DFT results

Experimentally, O2Sn (P42/mnm) has a shear modulus of 101.8 GPa (rutile), a Young's modulus of 263 GPa (298 K), a C11 of 261.7 GPa (cassiterite (rutile structure), 298 K), a C12 of 177.2 GPa (single crystal), a C13 of 155.5 GPa (cassiterite (rutile structure), 298 K) and a C33 of 449.6 GPa (cassiterite (rutile structure), 298 K). With PET-MAD-S 1.6 (machine-learned potential), we obtain for rutile O2Sn (P42/mnm) a shear modulus (Hill average) of 98.51 GPa, a Young's modulus (Hill average) of 254.1 GPa, an elastic constant C11 of 251.6 GPa, an elastic constant C12 of 166.7 GPa, an elastic constant C13 of 146.6 GPa and an elastic constant C33 of 424.6 GPa.
Calculations on Sc2InN3 (P4/mmm) with r2SCAN yield a shear modulus (Hill average) of 137.7 GPa, a Young's modulus (Hill average) of 336.7 GPa, an elastic constant C11 of 411.6 GPa, an elastic constant C12 of 78.29 GPa and an elastic constant C13 of 126.5 GPa.
Calculations on SnSi2Ge3 (Cc) with GFN1-xTB (tight binding) yield a shear modulus (Hill average) of 34.01 GPa, a Young's modulus (Hill average) of 88.65 GPa, a highest zone-centre vibration of the computed cell of 349.7 cm⁻¹ and an energy relative to the Imm2 order of -2.742 meV/atom.
Calculations on Ge3Si3Sn2 (Cm) with PET-OMat-S (machine-learned potential) yield a shear modulus (Hill average) of 36.05 GPa, a Young's modulus (Hill average) of 89.22 GPa, a Poisson's ratio (Hill average) of 0.238, a Vickers hardness (empirical estimate) of 5.443 GPa, a longitudinal speed of sound in a polycrystal of 4.857 km/s and a transverse speed of sound in a polycrystal of 2.849 km/s.
Calculations on HfW2ZrN2 (P4mm) with SevenNet-0 (machine-learned potential) (remark: doubtful: it relaxed to a cell whose proportions differ from the given one's by over 8%) yield a shear modulus (Hill average) of 52.49 GPa, a Young's modulus (Hill average) of 137.9 GPa, an elastic constant C11 of 279.2 GPa, an elastic constant C12 of 149.6 GPa, an elastic constant C13 of 93.50 GPa and an elastic constant C33 of 99.10 GPa.
Calculations on HfN3Ta2 (P-3m1) with PET-OMat-S (machine-learned potential) yield a shear modulus (Hill average) of 79.61 GPa, a Young's modulus (Hill average) of 218.7 GPa, an elastic constant C11 of 394.3 GPa, an elastic constant C12 of 209.2 GPa, an elastic constant C13 of 261.8 GPa and an elastic constant C33 of 333.6 GPa.
Calculations on LaMgMoNaO6 (F-43m) with PET-OMat-S+D3(BJ) (machine-learned potential) yield a shear modulus (Hill average) of 43.71 GPa, a Young's modulus (Hill average) of 119.2 GPa, an elastic constant C11 of 258.6 GPa, an elastic constant C12 of 88.26 GPa, an elastic constant C44 of 27.01 GPa and a Poisson's ratio (Hill average) of 0.363.
Calculations on Hg6SSe5 (R3) (on the lattice of Cd6SSe5) with PBEsol yield a shear modulus (Hill average) of 12.91 GPa, a Young's modulus (Hill average) of 36.00 GPa, an elastic constant C11 of 74.86 GPa, an elastic constant C12 of 51.46 GPa, an elastic constant C13 of 42.83 GPa and an elastic constant C33 of 86.57 GPa.
Calculations on CdO (Fm-3m) with PBEsol yield a shear modulus (Hill average) of 48.26 GPa, a Young's modulus (Hill average) of 130.4 GPa, an elastic constant C11 of 214.7 GPa, an elastic constant C12 of 111.8 GPa, an elastic constant C44 of 46.26 GPa and a Poisson's ratio (Hill average) of 0.351.
Calculations on CaO6ZnZr2 (P4/mmm) with rigid-ion Morse (force field) yield a shear modulus (Hill average) of 95.39 GPa, a Young's modulus (Hill average) of 243.9 GPa, an elastic constant C11 of 428.9 GPa, an elastic constant C12 of 60.71 GPa, an elastic constant C13 of 60.47 GPa and an elastic constant C33 of 428.7 GPa.
With GFN1-xTB (tight binding), we obtain for zinc-blende SiGe (F-43m) a shear modulus (Hill average) of 39.00 GPa, a Young's modulus (Hill average) of 99.98 GPa, an elastic constant C11 of 114.3 GPa, an elastic constant C12 of 57.39 GPa and an elastic constant C44 of 48.16 GPa.
Calculations on N2OZr2 (I4/mmm) with r2SCAN yield a shear modulus (Hill average) of 40.55 GPa, a Young's modulus (Hill average) of 112.0 GPa, a highest zone-centre vibration of the computed cell of 824.7 cm⁻¹, a Poisson's ratio (Hill average) of 0.381, a longitudinal speed of sound in a polycrystal of 7.070 km/s and a transverse speed of sound in a polycrystal of 3.098 km/s.
Calculations on Mg6SSe5 (R3) with SevenNet-l3i5 (machine-learned potential) yield a shear modulus (Hill average) of 17.68 GPa, a Young's modulus (Hill average) of 47.04 GPa, an elastic constant C11 of 71.83 GPa, an elastic constant C12 of 37.23 GPa, an elastic constant C13 of 31.22 GPa and an elastic constant C33 of 74.16 GPa.
As measured, B6Ca (Pm-3m) has a Young's modulus of 451.11 GPa (293 K). Calculations on B6Ca (Pm-3m) with PBEsol yield a shear modulus (Hill average) of 83.46 GPa, a Young's modulus (Hill average) of 211.8 GPa, an elastic constant C11 of 440.2 GPa, an elastic constant C12 of 8.69 GPa and an elastic constant C44 of 38.59 GPa.
With SevenNet-l3i5 (machine-learned potential), we obtain for HfPSbTi (P3m1) (P3m1 configuration, 25% heteroatomic pairs) a shear modulus (Hill average) of 45.73 GPa, a Young's modulus (Hill average) of 121.3 GPa, a highest zone-centre vibration of the computed cell of 390.9 cm⁻¹ and an energy relative to the P63mc order of 1.140 meV/atom.
With PET-OMAD-S (machine-learned potential), we obtain for GeSiSn2 (P3m1) a shear modulus (Hill average) of 26.67 GPa, a Young's modulus (Hill average) of 68.46 GPa, an elastic constant C11 of 91.00 GPa, an elastic constant C12 of 38.68 GPa, an elastic constant C13 of 29.46 GPa and an elastic constant C33 of 97.50 GPa.